First-principles data

Compound; Space group; Case; Method; Remark; Theoretical smallest direct gap [eV]; experiment
rock-salt ILi(110); -; 17.0 Å slab; HSE06@PBE; -; 4.677; bulk ILi (rock salt, Fm-3m): band gap 6.1 eV (mostly low-temperature values)
3C-CSi; F-43m, #216; -; LDA; -; 4.552; smallest direct gap 6.0 eV (3C, 298 K)
O2Si(110); C2221, #20; 12.9 Å slab; HSE06@PBE; -; 4.165; bulk O2Si (P42/mnm): optical gap 8.75 eV (single crystal, 290 K, optical absorption threshold)
ordered Hf0.5Ti0.5NCl; P21/m, #11; 2D sheet, 1-layer slab; PBE+D3(BJ); -; 1.131; -
Ge; P43212; (001) surface, 8.9 Å film, hydrogen-capped; HSE06@PBE; -; 1.851; -
rock-salt SrTe(110); Fm-3m, #225; 11.9 Å slab; HSE06+D3(BJ); -; 2.167; bulk SrTe (Fm-3m): smallest direct gap 3.6 eV (optical spectroscopy)
AsCo2SbSe2(001); P21, #4; 11.6 Å slab; GGA-PBEsol; -; 0.228; -
F6NaP(001); Fm-3m, #225; 11.7 Å slab; PBE0@PBE; -; 10.28; -
CuIn2PS2; I-4m2; -; PBE+D3(BJ); doubtful: the gap is so narrow that the bands may be crossed or inverted; 0.038; -
CGe2Si3(11-20); P3m1, #156; 3.6 Å slab; GGA-PBE; -; 0.729; -
ordered In0.5Ga0.5Se0.5Te0.5; Cm, #8; -; LDA; doubtful: the gap is so narrow that the bands may be crossed or inverted; 0.072; -
ordered AlP0.8As0.2(100); I-4, #82; 4.4 Å slab; HSE06@PBE; -; 0.918; -
beta-Si3N4; P63/m; -; PBE0@PBE; -; 6.674; Si3N4 (Fd-3m): band gap 4.85 eV (powder, soft X-ray emission and absorption)
AlAs2Ga2P; I-4m2, #119; -; PW91; -; 1.350; -
Sb2Te3; Pnma, #62; 2D sheet, 1-layer slab; PBE0@PBE; -; 1.848; -
HfGeO4; I41/a; -; PBE0@PBE; -; 6.736; -